Stillinger-Weber (force field) predicts that rhombohedral CdSe in R3m (under uniaxial strain of -2% in the [11̄00] direction) has a mean atomic volume of 27 Å3/atom. When unstrained CdSe (P63mc) is measured, the volume is 28.05 Å³/atom (diffraction).
MS1 gives hexagonal GaMgY in P6₃mc (at 4 GPa) a DOS within ~0.2 eV of E_F of 0.473 states/eV per atom.
r2SCAN+D3(BJ) gives triclinic YBrCl₂ in P1 a unit cell dimension a of 6.575 Å, a unit-cell edge length b of 6.886 Å, a lattice parameter c of 6.918 Å, a mass density of 3.110 g/cc, a mean nearest-neighbour (NN) spacing of 2.679 Å and an average bond length from Y to its 6 closest atoms of 2.694 Å.
hybrid DFT (HSE06) gives tetragonal Cd₄SbAsBr₂ in I4̄ a mass density of 4.968 g/cc, a mean nearest-neighbour (NN) spacing of 2.690 Å, a unit cell dimension a of 6.355 Å, a lattice parameter c of 13.34 Å and an average distance from the Br site to its 4 nearest neighbors of 2.968 Å.
DFT-PBEsol predicts that Ca2CdWO6 in R3 has a K_0 of 118 GPa.
MACE-MPA-0 (machine-learned potential) predicts that orthorhombic MoTiSi₂ in Immm (remark: without LO-TO splitting) has an ω_max(Γ) of 392 cm⁻¹.
mBEEF predicts that Hf8Fe3Ni in P422 has a mean atomic volume of 17 Å3/atom.
optB88-vdW predicts that monoclinic TiCdCu₂S₂Se₂ in C2 (remark: doubtful) has a directional harmonic mean hole mass ⟨1/m_h*⟩⁻¹ of 0.837 m_e.
DFT-PBEsol predicts that tetragonal Cu₃Sb in I4/mmm (in the Ni₃Sb lattice) has a ρ(300 K) of 6 μΩ-cm.
DFT-PBEsol predicts that monoclinic Pt₂RhSi in C2/m has a unit cell dimension a of 7.681 Å, a unit-cell edge length b of 7.542 Å, a lattice parameter c of 5.389 Å, a mass density of 15.42 g/cc, a mean nearest-neighbour (NN) spacing of 2.415 Å and a β (conventional cell) of 134.0 °.
DFT (r2SCAN) gives cubic NbRbF₃ in Pm3̄m (in the RbVF₃ lattice) (remark: doubtful: the cells may be in different spin or electronic states, so their differences needn't come from the stated change) a maximum zone-centre phonon frequency ω_max of the modelled cell of 598.5 cm⁻¹.
mBEEF gives NiAg4 in I4/m a DOS within ~0.4 eV of E_F of 0.596 states/eV per atom.
WC gives PtAg3 in Pm-3m (remark: without LO-TO splitting) an ω_max(Γ) of 190 cm⁻¹.
mBEEF predicts that YScSi in P4/nmm has a DOS within ~0.2 eV of E_F of 0.642 states/eV per atom.
DFT (LDA) gives tetragonal Au₂V in I4/mmm (remark: not the ground state) a formation energy of 0.0 eV atom⁻¹.
r2SCAN+SOC gives trigonal Zn₅MgTe₆ in P3̄1m a DOS within ~0.4 eV of E_F of 0.254 states/eV per atom.
DFT (r2SCAN) predicts that tetragonal GaInZrSc in P4mm has a DOS within ~0.2 eV of E_F of 0.898 states/eV per atom, an orientationally averaged unscreened plasma frequency of 3.950 eV, an in-plane Drude plasma frequency of 4.420 eV, a ħω_p,c of 2.781 eV, a product of resistivity and electron mean free path, averaged over directions of 13.58 10⁻¹⁶ Ω m² and a ρλ perpendicular to the c-axis of 11.01 10⁻¹⁶ Ω m².
Tersoff (force field) predicts that 4H-SiC has a lowest q = 0 optical phonon frequency ν_opt (minus sign if imaginary) of 215.6 cm⁻¹.
PET-OMAD-S (machine-learned potential) predicts that Lu2SiSe in R-3m has a K_0 of 58 GPa.
MACE-MPA-0 (machine-learned potential) predicts that orthorhombic Lu₂BaO₄ in Cmcm has a lowest q = 0 optical phonon frequency ν_opt (minus sign if imaginary) of 41.08 cm⁻¹.
BEEF-vdW predicts that cubic ZnNaSb in F4̄3m has a lowest q = 0 optical phonon frequency ν_opt (minus sign if imaginary) of 106.2 cm⁻¹.
DFT-PBEsol gives tetragonal Ga₆CuCa in P4/mmm a formation energy of -0.3 eV atom⁻¹.
LDA+U gives monoclinic Ni₂Sr₅BaO₈ in C2 (remark: doubtful: it includes the strain energy of another functional's geometry) a Ba₃NiO₄–Sr₃NiO₄ mixing energy (R3̄c endmembers as reference) of 11.85 meV atom⁻¹.
hybrid DFT (HSE06) gives Zr5MoN6 in P-6m2 a DOS within ~0.4 eV of E_F of 0.317 states/eV per atom.
PET-MAD-S 1.6 (machine-learned potential) gives cubic Zn₆Mo in Fm3̄m a mean atomic volume of 16 Å3/atom.
DFT (LDA) gives hexagonal Sc₂SbBi in P6₃/mmc (at 4 GPa) a DOS within ~0.2 eV of E_F of 0.236 states/eV per atom.
DFT-PBEsol predicts that Li2Ga2Se3S in C2 has an effective mass of electrons of 0.25 m_e.
SOGGA predicts that rhombohedral V₂ZnCa₃O₈ in R3̄m has a total magnetic moment per atom of 0.1 μ_B/atom.
DFT (r2SCAN) predicts that orthorhombic Ti₃WN₄ in Cmm2 (in the WMo₃N₄ lattice) has a DOS within ~0.2 eV of E_F of 0.447 states/eV per atom.
AM05 predicts that orthorhombic Hg₂SrO₃ in Immm has a DOS within ~0.2 eV of E_F of 0.225 states/eV per atom.
vdW-DF3-opt1 predicts that tetragonal Bi₂Sr₂Ba₂O in I4/mmm has an effective mass of electrons of 0.18 m_e.
DFT-PBEsol predicts that tetragonal ordered Ga₀.₂₅Al₀.₇₅As in I4̄2m has a θ_D from elastic constants of 365.7 K.